Simulation summary

| Compound | Symmetry | System | Functional | Remark | Result | measured |
|---|---|---|---|---|---|---|
| NaNdS2 | R-3m | -0.5% (0001) biaxial strain | GGA-PBE | without LO-TO splitting | top zone-centre optical mode 245 cm⁻¹ | - |
| MoSeTe | R3m | -2.4% (0001) biaxial strain | optB86b-vdW | - | strain energy E_s 15.29 meV atom⁻¹; direction-averaged in-plane stress σ_ip (positive for tension) -4.625 GPa | - |
| CO4Si | P63mc | - | GGA-PBE | doubtful: it includes the strain energy of another functional's geometry | formation energy -1.66 eV atom⁻¹ | - |
| baddeleyite-type NNbO | - | - | GGA-PBEsol | doubtful | hole effective mass (harmonic mean over directions) 1.194 m₀ | - |
| Al2As2GaN | P3m1 | - | PET-MAD-S 1.6 (machine-learned potential) | - | B_0 90 GPa | - |
| AlB3N4 | Pmm2 | - | PBE+D3(BJ) | - | atomic volume 9.9 Å³ per atom | - |
| wurtzite InN | P63mc | +3% biaxial strain in the (0001) plane, other dimensions held | GFN1-xTB (tight binding) | without LO-TO splitting | top zone-centre optical mode 404 cm⁻¹ | InN (F-43m): highest zone-centre phonon = 457 cm⁻¹ (film, Raman scattering) |
| cubic CsPbF3 | Pm-3m | - | LDA | - | computed VBM–CBM gap 2.54 eV | - |
| O6Pb2TiZr | Pmm2 | - | LDA | doubtful | hole effective mass (harmonic mean over directions) 0.488 m₀ | - |
| HfSe2 | - | sheet, +1.6% biaxial strain in its plane | GGA-PBEsol | - | valence band maximum below the vacuum level 5.62 eV | - |
| 2H-Se2W | P63/mmc | - | LDA | - | electron effective mass m* 0.43 m₀ | - |
| Co5FeMnPt | Pmmm | -1% [010] uniaxial strain | GGA-PBE | - | atomic volume 11.9 Å³ per atom | - |
| Hf2NbS8Ti | Cmm2 | - | LDA | - | density of states within about 0.4 eV of the Fermi energy 0.431 states/eV per atom | - |
| BrPTi | P3m1 | -0.5% (0001) biaxial strain | MACE-MPA-0+D3(BJ) (machine-learned potential) | - | atomic volume 22.5 Å³ per atom | - |
| chalcopyrite MgN2Si | - | +2.25% (001) biaxial strain | MACE-MPA-0 (machine-learned potential) | - | strain energy E_s 4.766 meV atom⁻¹; direction-averaged in-plane stress σ_ip (positive for tension) 3.154 GPa | - |
| CuHP2O6 | R32 | - | PBE+D3(BJ) | doubtful: it includes the strain energy of another functional's geometry | formation energy -0.92 eV atom⁻¹ | - |